Calculated properties

1. tetragonal SnCaS₂ in P4/mmm, tetragonal: r²SCAN volume 24 Å³/atom
2. monoclinic Al₄Sc₃YGe₄ in Cm, monoclinic: HSE volume 19 Å³/atom
3. cubic BiIrZr in F-43m, cubic: GGA-PBEsol volume 22 Å³/atom
4. MgTiN2 in R-3m: GGA-PBEsol volume 10 Å³/atom
5. hexagonal IrLu in P6₃/mmc, hexagonal, [0001] axis strained uniaxially by -2.4%: HSE12s volume 21 Å³/atom; vs measured: unstrained IrLu (Pm-3m): volume 18.50 Å³/atom (diffraction)
6. cubic AlRh₂Nb in Fm-3m, cubic: GGA-PBEsol volume 15 Å³/atom
7. TiTaGe2 in Pmmm: LDA volume 15 Å³/atom
8. RbKSn2Sb2 in P4mm: r²SCAN volume 39 Å³/atom
9. monoclinic Mg₂Si₂GeO₈ in C2, monoclinic: rigid-ion Morse (force field) volume 10 Å³/atom
10. tetragonal Zn₅TiSb in P4/mmm, tetragonal: SG4 volume 17 Å³/atom
11. Ti5Ru4Al in P4/mmm: HSE volume 15 Å³/atom
12. orthorhombic Sn₂GeSi in Pmm2, orthorhombic, -0.75% equibiaxial strain in (001): r2SCAN+D3(BJ) volume 27 Å³/atom
13. hexagonal ZnCoLa in P-6m2, hexagonal: GGA-PBEsol volume 20 Å³/atom
14. Cd2SiS4 in I-42m: vdW-DF3-opt1 volume 24 Å³/atom
15. Pt, [001] axis strained uniaxially by +3%: HISS volume 15 Å³/atom; vs measured: unstrained Pt (Fm-3m): volume 15.08 Å³/atom (diffraction)
16. monoclinic Bi₂CaS₃O in Cm, monoclinic: GGA-PBEsol volume 24 Å³/atom
17. trigonal CdAs₂O₆ in P-31m, trigonal: r²SCAN volume 11 Å³/atom; vs measured: volume 10.91 Å³/atom (293 K, diffraction)
18. rhombohedral V₂AuCuO₆ in R3, rhombohedral: MACE-MPA-0 (machine-learned potential) volume 12 Å³/atom
19. tetragonal RuSrBa₂Se₆ in I4/m, tetragonal: r²SCAN volume 29 Å³/atom
20. monoclinic Sn₂ZnC₃N₆ in C2/m, monoclinic, pressurized to 16 GPa: r²SCAN volume 12 Å³/atom
21. WNiP in P-62m: GGA-PBEsol volume 12 Å³/atom
22. tetragonal AlPtRuTi in I-4m2, tetragonal: GGA-PBEsol volume 14 Å³/atom
23. monoclinic MgNaRbO₂ in C2/c, monoclinic, +3% equibiaxial strain in (001): TM volume 16 Å³/atom
24. tetragonal Al₃NiCoRu in P4mm, tetragonal, -1% equibiaxial strain in (001): PET-OMat-S (machine-learned potential) volume 12 Å³/atom
25. Na2MgZrTe4 in P2/m: MS0 volume 29 Å³/atom
26. monoclinic Au₂P₂SeS₃ in Cm, monoclinic: optB88-vdW volume 23 Å³/atom
27. L12 Ni₃Si: GFN1-xTB (tight binding) volume 13 Å³/atom
28. YSi2 in P6/mmm, +1.2% uniaxial strain along [1-100]: SevenNet-0 (machine-learned potential) volume 19 Å³/atom; vs measured: unstrained YSi2 (P6/mmm): volume 17.53 Å³/atom (diffraction)
29. trigonal In₆NP₄As in P3m1, trigonal, pressurized to 2 GPa: GFN1-xTB (tight binding) volume 24 Å³/atom
30. LaPt2ZnSi2 in P-3m1: r²SCAN volume 18 Å³/atom
31. monoclinic WNb₄Ta in C2/m, monoclinic: GGA-PBEsol volume 17 Å³/atom
32. monoclinic Sn₂MgAs₂ in C2/m, monoclinic: HSE volume 24 Å³/atom